| crystal | symmetry | system | method | bulk modulus K [GPa] | experiment |
|---|---|---|---|---|---|
| KH | Fm-3m | - | DFT-PBE | 14 | bulk modulus 15.6 GPa (powder, high-pressure X-ray diffraction) |
| Ir4Ga3Si | Im-3m | - | PET-MAD-S 1.6 (machine-learned potential) | 204 | - |
| Nb₂GeC | P3m1, No. 156 | - | SevenNet-l3i5 (machine-learned potential) | 115 | - |
| ordered Cd₀.₈Zn₀.₂Se | Imm2, No. 44 | - | Stillinger-Weber (force field) | 56 | - |
| ordered AlAs₀.₅P₀.₅ | P3m1, No. 156 | - | DFT-r2SCAN | 83 | - |
| Al3PAsSb | P3m1 | on the lattice of Ga3PAsSb | DFT-PBEsol | 72 | - |
| MnMoN | P2/c, No. 13 | - | PET-OMat-S (machine-learned potential) | 160 | - |
| cubic perovskite HfPbO₃ | - | - | rVV10 | 168 | HfPbO3 (orthorhombic perovskite, Pbam): bulk modulus 142 GPa |
| Rb2PtH6 | Fm-3m | - | MACE-MPA-0 (machine-learned potential) | 24 | - |
| ordered NiGe₀.₁₂₅Si₀.₈₇₅ | Pm, No. 6 | - | SevenNet-0 (machine-learned potential) | 161 | - |
| ordered Hf₀.₈Zr₀.₂N | I4/m, No. 87 | - | PET-OMAD-S (machine-learned potential) | 263 | - |
| AlNiAgPt | Pmmm, No. 47 | - | PET-OMat-S (machine-learned potential) | 160 | - |
| LiAuTe₄ | P2/c, No. 13 | - | MACE-MPA-0 (machine-learned potential) | 24 | - |
| cubic SnCsI₃ | - | - | PET-OMAD-S (machine-learned potential) | 14 | - |
| SnC₃ | P4̄m2, No. 115 | - | DFT-PBE | 197 | - |
| AuCu3-type ScIn3 | Pm-3m | - | DFT-PBE | 58 | - |
| ordered GaP₀.₅As₀.₅ | P4̄m2, No. 115 | in the Al₂PAs lattice | DFT-r2SCAN | 76 | - |
| NiAs-type BiPt | - | - | DFT-PBEsol | 124 | - |
| PdCoGeSi | P4mm, No. 99 | - | PET-OMat-S (machine-learned potential) | 156 | - |
| Fe₃Mn | Pmm2, No. 25 | - | MEAM (force field) | 161 | - |
| Sn₄Ge₅C | R3m, No. 160 | - | PET-MAD-S 1.6 (machine-learned potential) | 55 | - |
| ordered In₀.₅Al₁.₅O₃ | Cm, No. 8 | - | MACE-MPA-0 (machine-learned potential) | 158 | - |
| hcp Ag | - | - | DFT-PBE | 91 | Ag (fcc, Fm-3m): bulk modulus 100 GPa |
| V₂WHfS₈ | P2/m, No. 10 | - | MACE-MPA-0 (machine-learned potential) | 61 | - |